crystal & space group & case & method & remark & result & measured \\
\hline
tetragonal HfAlC₂ & P4/mmm & - & PET-OMAD-S (machine-learned potential) & without LO-TO splitting & top zone-centre optical mode 687 cm^-1 & - \\
rhombohedral RbLuAsI & R3m & at 2 GPa & PBEsol & - & lowest zone-center optical phonon frequency (negative if imaginary) 67.33 cm^-1; average high-frequency dielectric constant 6.647; n∞ (orientational average) 2.578 & - \\
CsGeI3 & R3m & - & MACE-MPA-0 (machine-learned potential) & - & bulk modulus 11 GPa & - \\
Ca2PBr & P-6m2 & - & r2SCAN & - & theoretical density 2.498 g/cm3; mean nearest-neighbour (NN) spacing 2.883 Å; a-axis lattice constant 5.043 Å; unit-cell edge length c 5.765 Å; mean distance between the calcium site and the 5 closest atoms 2.900 Å & - \\
hexagonal Mg₁₀ZnPb & P6̄2m & - & PBEsol & - & mean atomic volume 22.1 A^3/atom & - \\
orthorhombic strontium hafnate & Cmcm & ε_[100] = -0.5%, uniaxial & HSE06@PBE & - & theoretical band gap 5.72 eV & unstrained SrHfO3 (cubic perovskite, Pm-3m): band gap 6.1 eV \\
tetragonal CSi₅N₈ & I4̄ & -1.5% uniaxial deformation along [001], cell otherwise fixed & HSE06@PBE & - & theoretical minimum vertical band gap 4.080 eV & - \\
rhombohedral NbCr₄C₅ & R3̄m & - & rev-vdW-DF2 & doubtful: it includes the strain energy of another functional's geometry & ΔEf -0.03 eV/atom & - \\
rhombohedral In₃Al₂As₄Bi & R3m & - & MACE-MPA-0 (machine-learned potential) & - & VRH shear modulus G 16.48 GPa; VRH-averaged elastic modulus E 44.40 GPa; c11 72.41 GPa; c12 35.75 GPa; c13 33.18 GPa; c33 87.96 GPa & - \\
monoclinic Co₃Ni₂Si₁₀ & C2/m & ε_[010] = +3%, uniaxial & PBEsol & - & DOS near EF (about ±0.4 eV) 0.234 states/eV per atom & - \\
hcp Co & P63/mmc & +3.6% biaxial strain in the (0001) plane, other dimensions held & PBEsol & - & DOS near EF (about ±0.2 eV) 0.903 states/eV per atom; near-EF spin polarization -64.74 %; maximum atom-resolved spin moment 1.636 Bohr magnetons; E_strained − E_unstrained 43.41 meV per atom; avg. in-plane stress (+ = tension) 17.38 GPa & unstrained Co (P63/mmc): ordered moment 1.71 μB (powder, for Co) \\
Ba4ICl7 & Pm & - & PET-OMat-S (machine-learned potential) & - & ΔEf -2.63 eV/atom & - \\
rhombohedral NiZnTi₂O₆ & R3 & ε_[11̄00] = -2%, uniaxial & PBEsol & doubtful & electron effective mass m* 2.61 m₀ & - \\
rhombohedral Pd₄SiGe₃ & R3 & - & AM05 & - & DOS(EF) 0.341 states/eV per atom & - \\
rhombohedral YScAl₂N₄ & R3̄m & - & WC & - & hole effective mass (harmonic mean over directions) 0.454 m₀ & - \\
rhombohedral PbGeAs₂ & R3m & - & PBE & - & ΔEf 0.15 eV/atom & - \\